First-principles data

We ran PBE0@PBE on CaHfO2S (space group P4/mmm) (at 6 GPa) and found that its theoretical min. direct gap is 4.826 eV. When Mo3W4 (space group Fmm2) (+1% uniaxial strain along [010]) is calculated with rSCAN, the electronic density of states near the Fermi level (within about 0.2 eV) is 0.469 states/eV per atom, the strain energy per atom is 1.887 meV/atom and the uniaxial stress (+ tensile, − compressive) is 3.917 GPa. When GeO2 (P42/mnm) is measured, the band gap is 4.68 eV (rutile, 10 K, optical absorption). When argutite (GeO2) is calculated with HSE06@PBE, the theoretical min. direct gap is 2.963 eV. As measured, Ca2NiWO6 (P21/c) has an ordered moment of 1.94 μB (for Ni, 10 K, neutron powder diffraction). When Ca2NiWO6 (space group I4/m) is calculated with r2SCAN, the maximum atom-resolved spin moment is 1.672 μB. When As3Ga2In4Sb3 (space group C2) is calculated with PBEsol, the ΔHf is -0.2 eV/atom. We ran HSE06@PBE on a sheet of Bi2SSeTe and found that its theoretical min. direct gap is 1.771 eV. Measurements on CsI3Ni (P63/mmc) find an optical gap of 1.47 eV (powder, diffuse reflectance). We ran PBEsol on CsI3Ni (space group P6_3/mmc) and found that its theoretical min. direct gap is 0.592 eV. When AsAu2O8P (space group C2) is calculated with SevenNet-l3i5 (machine-learned potential), the softest optical mode frequency at q = 0 (negative if unstable) is 78.62 1/cm.